AgBaGaGe2 in I-4m2, tetragonal was studied in LDA, where its volume per atom equals 21.8 Å³/atom.
Within PBEsol, In2Ir2Sr in P4/nmm, tetragonal is found to have a volume per atom of 22.1 Å³/atom.
Mn3P4Rh3Sc in P-6m2, hexagonal was studied in PBEsol, where its volume per atom equals 12.6 Å³/atom.
Within LDA, AlGa3Hg2Se4 in Cm, monoclinic is found to have a volume per atom of 25.2 Å³/atom.
Cd2Mg2SSe5Zn2 in C2, monoclinic was studied in PET-OMat-S (machine-learned potential), where its volume per atom equals 26.1 Å³/atom.
Within PET-OMat-S (machine-learned potential), Al2Ga2Pd3Sr2Zn in I212121, orthorhombic is found to have a volume per atom of 20.6 Å³/atom.
LaY3Zr4O14 in R-3m was studied in r2SCAN, where its volume per atom equals 13.5 Å³/atom.
CaTiF6 in Fm-3m was studied in PET-MAD-S 1.6 (machine-learned potential), where its volume per atom equals 17.5 Å³/atom. As measured, CaTiF6 (R-3m) has a volume of 16.99 Å³/atom (diffraction).
Within PBEsol, RhPd4 in C2/m (remark: doubtful: it relaxed to a cell whose proportions differ from the given one's by over 8%) is found to have a volume per atom of 14.3 Å³/atom.
Within PET-MAD-S 1.6 (machine-learned potential), Au2BaGaMg in I-4m2, tetragonal (remark: doubtful: it relaxed to a cell whose proportions differ from the given one's by over 8%) is found to have a volume per atom of 23.8 Å³/atom.
AlTi in Pmma, orthorhombic was studied in r2SCAN, where its volume per atom equals 16.2 Å³/atom.
Within PBEsol, Ta4V3 in C2/m, monoclinic is found to have a volume per atom of 15.7 Å³/atom.
Ge4Pd4SSe3 in P1, triclinic was studied in PET-OMat-S (machine-learned potential), where its volume per atom equals 18.8 Å³/atom.
Ag2CdS2Se2Si in P1, triclinic was studied in r2SCAN, where its volume per atom equals 23.8 Å³/atom.
Within r2SCAN, CrMo2N4V in P-6m2, hexagonal is found to have a volume per atom of 9.1 Å³/atom.
MnSbS2Cl in Pnma was studied in r2SCAN (remark: not the ground state), where its volume per atom equals 22.5 Å³/atom.